Sc2WC2 in C2/c by DFT-r2SCAN -> ΔEf -0.63 eV per atom
Na2LiPSe4 in No. 82 by CAM-B3LYP -> computed bandgap energy 5.32 eV
niobium(II) oxide in No. 221, +0.5% uniaxial strain along [111] by OFR2 -> V/N 12.4 Å^3/atom [experimental value: unstrained NbO (Pm-3m): volume = 12.44 Å³/atom (diffraction)]
La4O in No. 221, -1.6% biaxial strain in the (110) plane by DFT-r2SCAN -> ρ_calc 6.906 g/cm³, avg. NN distance rNN 2.783 Å, d_min(O–first shell) 2.558 Å, largest O–ligand distance in the first coordination shell 2.592 Å, ε⊥ (normal to the (110) plane) 1.034 %